* CoNi7Ge4 (space group Pm), neutral Ge vacancy (site 2 of 4), 24-atom cell: DFT-LDA density of states within about 0.4 eV of the Fermi level 0.726 states/eV per atom
* Cu₄Cd₃SnBi₄ (space group P-43m): DFT (PBEsol) density of states within about 0.4 eV of the Fermi level 0.348 states/eV per atom, energy of mixing from CuSnBi and CuCdBi in the F-43m structure 9.533 meV/atom
* Cr₂InTe₄ (space group I4₁/amd), point defect Sn_Cr, 1 out of 8: DFT (PBEsol) density of states within about 0.4 eV of the Fermi level 0.372 states/eV per atom, spin polarisation near the Fermi level 29.52 %, net spin moment of the cell 21.83 μB, largest spin moment on one atom 3.284 μB
* TiCo₂Al (space group P4/mmm): optPBE-vdW density of states within about 0.4 eV of the Fermi level 0.696 states/eV per atom, spin polarisation near the Fermi level 20.96 %, largest spin moment on one atom 0.475 μB [experiment: TiCo2Al (Fm-3m): ordered moment = 0.35 μB (for Co)]